DFT results

formula  space group  case  theory  volume [A^3/atom]  observed
α-tantalum  -  -  DFT (PBEsol)  18  volume = 18.01 Å³/atom (diffraction)
In₂Al₃P₅  I4̄m2  at 2 gigapascals  SCAN  22  -
SrLaZnIn  F4̄3m  -  hybrid DFT (HSE06)  30  -
MnP-type nickel monosilicide  -  -  DFT (r2SCAN)  12  volume = 12.09 Å³/atom (diffraction)
SrEuPt₂Ge₆  Amm2  -  DFT (r2SCAN)  20  -
Cu₂GaAlTe₄  I4̄  -  MS-B86bl  27  -
BeTe (beryllium telluride)  F4̄3m  -  AFQMC  22  -
FeLa₂TiO₆  P2₁/c  -  DFT (r2SCAN)  12  -
HfPt₂Ag  P4/mmm  -  PET-OMat-S (machine-learned potential)  17  -
BaCaPt₂O₆  Amm2  -  DFT (r2SCAN)  13  -
TiRhCuSn  F-43m  -  DFT (r2SCAN)  15  -
PtCuGa₄  P4/mmm  -  DFT (r2SCAN)  17  -
Nb2AuC  R-3m  -  DFT (r2SCAN)  15  -
ZrTi₂MoGe₂  P4mm  -  DFT (r2SCAN)  17  -
Nb6IrAl  Pm-3  -  HSE12  17  -
Hf₃TaCN₃  Pmm2  -  DFT (r2SCAN)  12  -
Cs₂K₂ZnP₂  R3̄m  under biaxial strain of +0.75% in the (112̄0) plane  DFT (r2SCAN)  39  -
RbCdP  P6₃/mmc  -  GAM  32  -
AlS (aluminum monosulfide)  R3̄m  -  rev-vdW-DF2  22  -
HfZr₂Ti₃Al₆  C2/m  -  DFT (PBEsol)  17  -
HfV2SiC4  P3m1  -  vdW-DF3-opt1  12  -
RhCo₂Sn  P4/mmm  -  DFT (PBEsol)  13  -
PtCuAsS2  Cmc21  -  hybrid DFT (HSE06)  17  volume = 17.45 Å³/atom (diffraction)
Nb3C2  R3m  -  PET-OMAD-S (machine-learned potential)  13  -